rubidium yttrium indium sulfide RbY2InS4 in P-6m2, no. 187, biaxial ε_∥ = +2%, (11-20) plane | PBEsol | strain-induced change in total energy: 5.896 meV per atom | average in-plane normal stress (+ tensile, − compressive): 1.822 GPa
BaPdInSn2 in I4mm | SevenNet-l3i5 (machine-learned potential) | heat of formation: -0.62 eV per atom
WMoRuPt intermetallic in Pmmm, no. 47 | PBEsol | heat of formation: -0.19 eV per atom
Co2AgAl2 intermetallic in Cm, no. 8 | PBEsol | theoretical E_g: 0.00 eV
beryllium mercury zinc telluride Be2HgZnTe4 in Pmm2, no. 25 | PBEsol | compression modulus: 53 GPa
ordered Al0.5Ga1.5Te3 in P1, no. 1 | PBEsol (remark: doubtful) | relative permittivity ε_r (electronic contribution, averaged over directions): 11.13 | long-wavelength index of refraction (isotropic average): 3.336
V3Cu in Cmmm, at 20 GPa | PBEsol+DMFT | theoretical E_g: 0.00 eV
V4CrNi in P4/mmm | HSE06 | frequency of the lowest Γ-point optical mode (negative values denote imaginary frequencies): 75.14 1/cm
Ta5Zr intermetallic in Cmmm, no. 65 | rev-vdW-DF2 | volume per atom: 18.6 A^3/atom
HfV3Al2C2 in P3m1 | rev-vdW-DF2 | volume per atom: 13.1 A^3/atom
Ni3Sn intermetallic in I4/mmm, no. 139 | optB88-vdW | volume per atom: 13.2 A^3/atom; vs experimental value: Ni3Sn (Fm-3m): volume = 13.37 Å³/atom (diffraction)
Bi2Sb2S2TeSe3 in Cm, no. 8 | optB86b-vdW | electron effective mass: 0.42 m0
Cu2ZnSiS4 in Pc, +1.5% biaxial strain in the (001) plane, other dimensions held | HSE06 | theoretical lowest direct bandgap: 2.929 eV; vs experimental value: unstrained Cu2ZnSiS4 (wurtz-stannite, Pmn21): smallest direct gap = 3.32 eV (300 K)
tantalum silicide Ta2Si in I4/mcm, no. 140, +2.4% axial strain along [100] at fixed cross-section | HSE06 | N(E) within ~0.2 eV of E_F: 0.381 states/eV per atom | strain-induced change in total energy: 9.541 meV per atom | longitudinal stress in uniaxial tension (+) or compression (−): 7.993 GPa
tin carbide SnC in Imm2, no. 44 | PBEsol | N(E) within ~0.2 eV of E_F: 0.266 states/eV per atom
cobalt aluminum germanide Co2Al2Ge in P-3m1, no. 164 | PBEsol (remark: without LO-TO splitting) | highest Γ-point phonon frequency: 383 1/cm